Calculated properties

We ran r2SCAN+rVV10 on HfSe9Sn4Te in P3m1, #156 (using the HfPt4Se9Te cell parameters) and found that its density of states within about 0.4 eV of the Fermi level is 0.105 states/eV per atom.

We ran PBEsol on Ge4Lu2MnNi3 in C222, #21 and found that its volume is 15.2 Å³/atom.

When ordered MgSe0.5Te0.5 in P3m1, #156 is calculated with r²SCAN, the lattice constant a is 4.396 Å, the lattice constant c is 7.142 Å, the density is 3.544 g/cm³ and the mean distance to the nearest neighbour is 2.634 Å.

We ran HSE06 on C2Ga2HfMo3 in P3m1, #156 (remark: doubtful: it includes the strain energy of another functional's geometry) and found that its energy of formation is -0.33 eV/atom.

When CdCl6InRb in P312, #149 is calculated with r2SCAN+D3(BJ)-ATM (remark: without LO-TO splitting), the top optical phonon is 272 cm-1.

When Ag2CaGeS4 in I222, #23 (-0.75% strain applied along the [100] axis) is calculated with HSE06, the lowest optical phonon at the zone centre (negative if imaginary) is 34.23 cm⁻¹.

When MgS3Zn2 in P3m1, #156 (under biaxial strain of -0.5% in the (0001) plane) is calculated with LDA, the energy relative to the unstrained cell is 0.456 meV/atom and the mean in-plane stress, positive in tension is -0.740 GPa.

When Al3Co4La in R-3m, #166 is calculated with PBEsol (remark: without LO-TO splitting), the top optical phonon is 395 cm-1.

When AgCs2F3 in Immm, #71 is calculated with PBEsol, the lowest optical phonon at the zone centre (negative if imaginary) is -96.89 cm⁻¹, the mean electronic relative permittivity is 2.855 and the long-wavelength refractive index (mean over directions) is 1.690.

We ran HSE12+SOC on AgNi2W in P4/mmm, #123 and found that its density of states within about 0.2 eV of the Fermi level is 0.335 states/eV per atom and its mean Fermi velocity is 6.749 10⁵ m/s.

We ran PET-OMat-S (machine-learned potential) on Heusler Co2GeMn (at 2.5 GPa) and found that its volume is 11.7 Å³/atom.

When Al2PAs in Pmc21 is calculated with HSE06, the calculated band gap is 2.39 eV.

When manganese aluminum germanide in I4mm, #107 is calculated with PBEsol, the lowest optical phonon at the zone centre (negative if imaginary) is 230.3 cm⁻¹.

We ran r2SCAN+D3(BJ) on ordered Hf0.5Ti0.5Te2 in P2/m, #10 (at 6 GPa) and found that its calculated band gap is 0.00 eV.

When Hf3Sb in Pm-3n, #223 is calculated with AM05, the calculated band gap is 0.00 eV.

When YSBr in Pmmn is calculated with rVV10, the energy of formation is -2.26 eV/atom.

We ran mBEEF on La2NiRh3 in R-3m, #166 and found that its calculated band gap is 0.00 eV.

We ran r²SCAN on Rb2Li2CaZnSe4 in C222 (+1.12% shear strain between [010] and [001]) and found that its static permittivity is 9.9.

When Ga3PtRh2Sc3 in P-62m, #189 is calculated with LDA, the density of states within about 0.2 eV of the Fermi level is 0.695 states/eV per atom.

We ran LDA on LuN2OTa in Fmm2, #42 (remark: doubtful) and found that its hole mass (harmonic mean over directions) is 0.478 m_e.

We ran HSE06 on Co2SiZn2 in P-3m1, #164 (using the Co2Al2Si cell parameters) and found that its calculated band gap is 0.00 eV.

We ran PBEsol on BCo2NiY in P4/mmm, #123 (using the YRh2NiB cell parameters) and found that its calculated band gap is 0.00 eV.

When HgS3TeZn3 in Cm, #8 is calculated with HSE06, the mean distance from S to its 4 nearest neighbours is 2.440 Å and the mean distance from Te to its 4 nearest neighbours is 2.614 Å.

When Ag2CdSnTe4 in I-42m, #121 is calculated with r²SCAN, the energy of formation is -0.27 eV/atom.

When Ge8Pb3Sn in Cm, #8 is calculated with r²SCAN (remark: doubtful), the energy of mixing from SnGe2 and PbGe2 in the Imma structure is 8.521 meV/atom.

We ran r²SCAN on Co3Cu8Ni in P-3m1, #164 and found that its density of states within about 0.4 eV of the Fermi level is 0.547 states/eV per atom, its spin polarisation near the Fermi level is -43.83 %, its highest zone-centre vibration of the computed cell is 274.2 cm⁻¹, its largest spin moment on one atom is 1.932 μB and its energy of mixing from NiCu2 and CoCu2 in the P-3m1 structure is 3.955 meV/atom.

We ran PBEsol on MoTa5 in P4/mmm, #123 and found that its volume is 17.2 Å³/atom.

When CsRbCd2As2 in P-3m1 (on the lattice of CsKCd2As2) is calculated with r2SCANh, the calculated smallest direct gap is 0.696 eV.

When MnPb4 in Im-3m, #229 is calculated with r²SCAN, the lowest optical phonon at the zone centre (negative if imaginary) is -30.97 cm⁻¹.

We ran rVV10 on C40 niobium disilicide and found that its calculated band gap is 0.00 eV. In experiments on it, the band gap is 0 eV (a metal, no gap).

We ran HISS on Al4Ga2N3P3 in P3m1, #156 and found that its calculated smallest direct gap is 0.765 eV.

When Hf4CoAg in P4/mmm is calculated with r²SCAN, the density of states within about 0.4 eV of the Fermi level is 0.621 states/eV per atom, the spin polarisation near the Fermi level is -3.93 % and the largest spin moment on one atom is 1.406 μB.